1. intermetallic Pt3Au(0 0 1) surface (space group C2/c, No. 15), 9.1 Å thick film: PBEsol (remark: doubtful) density of states within about 0.2 eV of the Fermi level 1.298 states/eV per atom
2. magnesium zinc cadmium oxide Mg2Zn3Cd3O8 (space group Pm, No. 6): mBJ hole mass (harmonic mean over directions) 1.156 m_e
3. NiZnAs2Te2 (space group Pmn21, No. 31): PBEsol lattice constant a 4.357 Å, lattice constant b 12.42 Å, lattice constant c 5.420 Å, density 5.992 g/cm³, mean distance to the nearest neighbour 2.392 Å, shortest distance between two atoms 2.202 Å
4. stishovite (SiO2) (space group P42/mnm, No. 136): HSE06@PBE computed smallest direct gap 7.158 eV [lab value: optical gap 8.75 eV (single crystal, 290 K, optical absorption threshold)]